First-principles data

When LaLuK2F8 (lanthanum lutetium potassium fluoride) (space group P4/mmm) (2/2 superlattice) is calculated with SevenNet-l3i5 (machine-learned potential), the ΔHf is -3.8 eV/atom.

We ran HSE06 on Zn2Cd2S2SeTe (space group P-4) (2 + 2 superlattice) and found that its computed band gap Eg is 2.0 eV.

When NbSeS (space group P3m1) (3 + 3 superlattice) is calculated with r2SCAN+D3(BJ), the volume is 21 Å³ per atom.

When a nanosheet of chromium sulfide chloride (parallel-stacked bilayer, Cl on top of Cl) is calculated with HSE06 (remark: doubtful), the E_vac − E_CBM is 5.5 eV.

When Bi4TeSeS (space group R-3m) (2 + 2 superlattice) is calculated with rVV10, the ΔHf is -0.3 eV/atom.

We ran r2SCAN+rVV10 on WHfS4 (tungsten hafnium sulfide) (space group Cmm2) and found that its computed band gap Eg is 0.0 eV.

When D03 Fe3Ga is calculated with WC, the mean density of states in a window of roughly ±0.4 eV centred on EF is 1.004 states/eV per atom, the near-EF spin polarization is -25.51 % and the maximum local spin moment is 2.357 μ_B. Experimentally, it has an ordered moment of 2.5 μB (for Fe).

We ran optB88-vdW on Pd2AlSn (space group P21/c) (2 + 2 superlattice) (remark: doubtful: it includes the strain energy of another functional's geometry) and found that its ΔHf is -0.6 eV/atom.